DFT (PBEsol) predicts that Cu3Au-type Pt$_3$Cd (-0.8% biaxial strain in the (001) plane) has a minimum optical phonon frequency ω$_{min}$ at the Γ point (imaginary modes negative) of 114.8 cm-1.

MACE-MPA-0 (machine-learned potential) predicts that Ca$_2$HgO$_3$ (R$\bar{3}$m) has an incompressibility of 81 GPa.

DFT (PBEsol) gives Ti$_3$Al$_2$ (R$\bar{3}$m) a magnetic moment of 0.16 Bohr magnetons per atom.

DFT (PBEsol) predicts that MgNbCuNi (F$\bar{4}$3m) has a V/N of 14.1 Å^3/atom.

HSE06 hybrid DFT gives Cd$_2$Zn$_2$SSe$_3$ (P3m1) a formation energy per atom of -0.81 eV per atom.

DD-r2SCANH predicts that Ra$_2$AsI (R$\bar{3}$m) (-3% uniaxial strain along [11-20]) has a calculated E$_{gap}$ of 2.32 eV.

r2SCAN meta-GGA predicts that Rb3KI4 (Cmmm) has an ε$_∞$ (isotropic average) of 2.663 and a directionally averaged long-wavelength refractive index of 1.632.

rigid-ion Morse (force field) gives rutile-type ZrO$_2$ (at 6 GPa) (remark: without LO-TO splitting) a highest-frequency Γ mode without LO–TO splitting of 968 cm-1. As measured, ZrO2 (monoclinic, P21/c) at ambient pressure has a highest zone-centre phonon of 753 cm⁻¹ (powder, Raman spectroscopy).

TM predicts that V$_3$Mo$_2$ (R$\bar{3}$m) has a V/N of 14.1 Å^3/atom.

SG4 gives SrCdIn (C2/m) (remark: doubtful: it includes the strain energy of another functional's geometry) a formation energy per atom of -0.41 eV per atom.

AK13 gives Hf$_4$N$_4$SO (Cmmm) (remark: doubtful) a hole conductivity effective mass (directional harmonic mean) of 0.686 m_e.

r2SCAN meta-GGA predicts that CoAuSn4 (P4/mmm) has a lattice parameter a of 4.488 angstrom, a cell length c of 6.597 angstrom, a crystallographic density D$_x$ of 9.131 g cm⁻³ and an avg. NN distance r$_{NN}$ of 2.734 angstrom.

PET-MAD-S 1.6 (machine-learned potential) predicts that B2 NiAl (Pm-3m) (-1% uniaxial strain along [110]) has a V/N of 11.7 Å^3/atom. When unstrained NiAl (Pm-3m) is measured, the volume is 11.96 Å³/atom (diffraction).

WC predicts that EuZn3In (I4mm) has a DOS near E$_F$ (about ±0.2 eV) of 1.190 states/eV per atom, a spin polarisation near the Fermi level of 60.88 % and a largest on-site spin moment of 6.687 μ_B.

HSE06 hybrid DFT gives Mo$_2$N (Pmmn) a calculated E$_{gap}$ of 0.00 eV. As measured, Mo2N (phase not stated) has a band gap of 0 eV (a metal, no gap).

DFT (PBEsol) gives CaMgSn (P6$_3$mc) (remark: doubtful) a phonon contribution to the basal-plane electrical resistivity at room temperature of 27.93 uOhm cm, a c-axis resistivity due to electron-phonon scattering at room temperature of 53.83 uOhm cm, an electron-phonon coupling strength λ of 0.128 and an electronic MFP λ$_e$ (T = 300 K) of 20.27 nm.

DFT (PBEsol) predicts that Ge$_4$RuP$_4$ (P1) (+1.5% biaxial strain in the (001) plane) (remark: without LO-TO splitting) has a highest-frequency Γ mode without LO–TO splitting of 407 cm-1.

SevenNet-0 (machine-learned potential) gives RbTlCuAuI$_4$ (C2) a formation energy per atom of -0.70 eV per atom.

PET-OMat-S (machine-learned potential) predicts that ZrCu$_2$Ni$_2$Ga (Imm2) (+1% biaxial strain in the (001) plane) has a minimum optical phonon frequency ω$_{min}$ at the Γ point (imaginary modes negative) of 56.19 cm-1.

r2SCAN+SOC predicts that VAu (P4/nmm) has a calculated E$_{gap}$ of 0.00 eV.

r2SCAN-L gives Ag3AsS4 (Pmn21) a V/N of 22.6 Å^3/atom. In the lab, it shows a volume of 22.33 Å³/atom (diffraction).

r2SCAN+D3(BJ) gives Sc$_3$Al$_2$GaN$_6$ (P3m1) a formation energy per atom of -1.55 eV per atom.

optB88-vdW gives Rh (P6$_3$/mmc) (-1% biaxial strain in the (0001) plane) a DOS near E$_F$ (about ±0.2 eV) of 1.412 states/eV per atom and a ⟨v$_F$⟩ of 4.373 10⁵ m/s.

HSE06 hybrid DFT gives FrYSe$_2$ (R$\bar{3}$m) (-0.8% uniaxial strain along [11-20]) a calculated E$_{gap}$ of 2.62 eV.

r2SCAN meta-GGA gives MgV$_2$S$_4$ (C2/m) (remark: doubtful: a missing or small moment may come from starting with too little spin, or none) a V/N of 16.6 Å^3/atom.

DD-RSH-CAM gives HfTi$_2$C$_3$ (P3m1) a calculated E$_{gap}$ of 0.96 eV.

PET-MAD-S 1.6 (machine-learned potential) gives BaCu$_2$Si (P6$_3$/mmc) a minimum optical phonon frequency ω$_{min}$ at the Γ point (imaginary modes negative) of 42.60 cm-1.

DFT (PBEsol) gives Nb$_2$Ni$_2$SiGe (Imma) a DOS near E$_F$ (about ±0.4 eV) of 0.704 states/eV per atom, a polycrystalline shear modulus in the Voigt-Reuss-Hill approximation of 97.16 GPa, an E$_{Hill}$ of 252.8 GPa, an ω$_{max}$(Γ) of the simulation cell of 402.9 cm-1, an energy relative to the composition-weighted average of NbNiSi and NbNiGe in their P4/nmm forms of 2.872 meV atom⁻¹ and an isotropic Poisson ratio (VRH) of 0.301.

HSE06 hybrid DFT predicts that B5Bi2As2Sb (R3m) (+2% biaxial strain in the (0001) plane) has a calculated lowest direct band-gap energy E$_{dir}$ of 0.813 eV.

N12 predicts that BaSr$_2$S$_3$ (Immm) has a minimum optical phonon frequency ω$_{min}$ at the Γ point (imaginary modes negative) of 85.17 cm-1.

PET-OMat-S (machine-learned potential) gives Ba2SnS4 (P21/m) a formation energy per atom of -1.43 eV per atom.

DFT (PBEsol) gives SiGe (P$\bar{6}$m2) (-0.5% biaxial strain in the (0001) plane) a V/N of 21.1 Å^3/atom.